GeSiS4 in I-4
functional: HSE06
computed least direct gap: 3.83 eV
computed band gap with spin-orbit coupling: 3.63 eV
density: 2.69 g/cm³
energy above competing phases: 38 meV/atom

Sc2S3 in C2/m
functional: HSE06
computed least direct gap: 2.66 eV
experiment: Sc2S3 (Fddd): band gap = 2.8 eV

YMgScO4 in Pnma
functional: HSE06
computed least direct gap: 4.80 eV
computed band gap with spin-orbit coupling: 4.80 eV

ZrO(OH)2 in P21/c
functional: PBE0
computed least direct gap: 6.91 eV
density: 4.35 g/cm³
energy above competing phases: 65 meV/atom
experiment: ZrO(OH)2 (phase not stated): density = 3.25 g/cm³

Rb3K9SiTe3F10 in R32
functional: HSE06
computed least direct gap: 3.35 eV
computed band gap with spin-orbit coupling: 3.14 eV
density: 3.16 g/cm³
energy above competing phases: 19 meV/atom

CaTh(PO4)2 in Pmmn
functional: HSE06
computed least direct gap: 7.27 eV

SrBeF4 in Cmcm
functional: HSE06
computed least direct gap: 9.97 eV

Sr3TaF11 in Cmce
functional: HSE06
computed least direct gap: 7.05 eV

HfSnN2 in R3m
functional: HSE06
computed least direct gap: 2.32 eV

Mg2ZnS3 in Cc
functional: HSE06
computed least direct gap: 4.16 eV

La4Ta11VO36 in P1
functional: HSE06
computed least direct gap: 3.30 eV

TaMo2O6 in P42nm
functional: r2SCAN+U
computed least direct gap: 1.07 eV

NaNpO4 in Cmmm
functional: HSE06
computed least direct gap: 2.79 eV

NaMgAlB26C6N20 in P312
functional: HSE06
computed least direct gap: 2.43 eV

PbTiO4 in P21/c
functional: HSE06
computed least direct gap: 2.47 eV
computed band gap with spin-orbit coupling: 2.29 eV

ordered Ba0.5Sr0.5O2 in P21/m
functional: HSE06
computed least direct gap: 5.39 eV

Cu2CdGeTeS3 in Cm
functional: HSE06
computed least direct gap: 1.20 eV
computed band gap with spin-orbit coupling: 1.16 eV

Ca2Zr3O8 in C2/m
functional: r2SCAN
computed least direct gap: 4.44 eV

UB6O12 in R-3
functional: r2SCAN
computed least direct gap: 2.23 eV

Gd3Si2O6Cl5 in C2/m
functional: HSE06
computed least direct gap: 6.28 eV

Al2CS in Pmc21
functional: HSE06
computed least direct gap: 3.47 eV

V2O5 in I4/m
functional: HSE06
computed least direct gap: 3.48 eV
experiment: V2O5 (Pmmn): smallest direct gap = 2.3 eV (powder, diffuse reflectance)

Mg3Al6Si2C8 in P21/c
functional: HSE06
computed least direct gap: 2.86 eV

SrSb3S3Br5 in P1
functional: HSE06
computed least direct gap: 2.58 eV
computed band gap with spin-orbit coupling: 2.41 eV